Computed values

monoclinic Ti2Ta2Nb2C3 (space group C2/m) (under uniaxial strain of -0.75% in the [100] direction) was studied in PBEsol, where its density of states within about 0.2 eV of the Fermi energy equals 0.459 states/eV per atom, its energy relative to the unstrained structure equals 0.331 meV atom⁻¹ and its σ (uniaxial, tension positive) equals -1.122 GPa.

Within r²SCAN, rhombohedral Na2LiAu3C6 (space group R32) is found to have a formation energy from the elements of 0.15 eV per atom.

orthorhombic Nb2Pt3 (space group Immm) was studied in PBEsol+DMFT, where its calculated Eg equals 0.00 eV.

Within LDA, cubic V3Zn (space group Pm-3m) (ferromagnetic) is found to have a density of states within about 0.4 eV of the Fermi energy of 1.270 states/eV per atom and a maximum atom-resolved spin moment of 0.000 μB.

triclinic Ba2Au4Sn2SeS5Te2 (space group P1) (constrained to the Ba2Ag4Sn2SeS5Te2 lattice) was studied in HLE16, where its mh* (harmonic average over directions) equals 0.687 mₑ.

cubic BaSi2 (space group P4_332) was studied in vdW-DF3-opt2, where its cell volume per atom equals 25.3 Å³/atom. Experimentally, BaSi2 (P-3m1) has a volume of 25.20 Å³/atom (diffraction).

hexagonal TiZrN2 (space group P-6m2) was studied in PBEsol, where its formation energy from the elements equals -1.83 eV per atom.

triclinic C2ClNO (space group P-1) (under an applied pressure of 1.5 GPa) was studied in HSE06+D3 (remark: doubtful), where its mh* (harmonic average over directions) equals 4.447 mₑ.

Within PBEsol, monoclinic Ga2S3 (space group Cm) is found to have a calculated smallest valence-to-conduction band gap at the same k-point of 1.294 eV. In the lab, Ga2S3 (Cc) shows a band gap of 3.4 eV.

Ca2Ir4LiSi3 (space group P-4m2) was studied in r²SCAN, where its elastic constant C33 equals 209.3 GPa, its elastic constant C44 equals 56.95 GPa, its VRH Poisson's ratio equals 0.317, its longitudinal sound velocity vl (polycrystalline) equals 4.967 km s⁻¹, its transverse acoustic velocity vT in polycrystalline form equals 2.570 km s⁻¹ and its θD from elastic constants equals 336.2 K.

monoclinic C16H8Br2N2O2 (space group P2_1/c) was studied in MACE-MPA-0+D3(BJ) (machine-learned potential), where its cell volume per atom equals 11.8 Å³/atom. In the lab, C16H8Br2N2O2 (P21/c) shows a volume of 11.51 Å³/atom (298 K, diffraction).

Pb2SeS3 (space group Pmc21) was studied in PBEsol, where its cell volume per atom equals 23.7 Å³/atom.

rhombohedral Ag2Cr3TaS8 (space group R-3m) (parallel (FM) spin order) was studied in r²SCAN, where its net spin moment equals 0.64 μ_B/atom.

Within HSE12s, cubic Cs2LiYI6 (space group Fm-3m) is found to have a calculated Eg of 4.07 eV.

CaPAsO6 (space group P312) was studied in HSE06, where its effective mass of electrons equals 0.56 mₑ.

Within PBEsol, ZnAl2SnN4 (space group Pm) is found to have a calculated Eg of 0.79 eV.

monoclinic GaBiS (space group C2/m) (+0.5% (100) biaxial strain) was studied in HSE06+D3, where its calculated Eg equals 0.77 eV.

Sc3Au2Zn2In2 (space group Cm) (on the lattice of Sc3Au2Al2Zn2) was studied in r²SCAN, where its compression modulus equals 132 GPa.

Within SCAN+rVV10, orthorhombic Ga2S2ClI (space group Pmm2) (remark: doubtful) is found to have a mh* (harmonic average over directions) of 0.483 mₑ.

rhombohedral Hf2SnSe6 (space group R-3) was studied in LDA (remark: doubtful: the gap is so narrow that the bands may be crossed or inverted), where its calculated Eg equals 0.08 eV.

CaPdSi2Ge (space group I4mm) (on the lattice of CaPdGa2Ge) was studied in optB86b-vdW, where its density of states within about 0.2 eV of the Fermi energy equals 0.223 states/eV per atom.

Within r²SCAN, tetragonal BaNiGe3 (space group I4mm) is found to have a formation energy from the elements of -0.45 eV per atom.

Within r²SCAN, tetragonal Ir2NiSn (space group P4/mmm) (constrained to the Co2NiSn lattice) (remark: doubtful: it relaxed to a cell whose proportions differ from the given one's by over 8%) is found to have a net spin moment of 0.06 μ_B/atom.

Sb2TeSe2 (space group C2/m) was studied in r²SCAN+D3(BJ), where its formation energy from the elements equals -0.24 eV per atom.